{"compound": "trigonal indium gallium nitride (InGa2N3)", "space_group": "P3m1", "system": "with the lattice vectors of InAl2N3", "method": "MN15-L", "theoretical minimum direct energy gap [eV]": 0.874}
{"compound": "zinc-blende lithium iodide", "space_group": "F-43m", "expt.": "LiI (Fm-3m): optical gap = 5.94 eV (lowest exciton peak)", "method": "DFT (PBEsol)", "theoretical minimum direct energy gap [eV]": 4.314}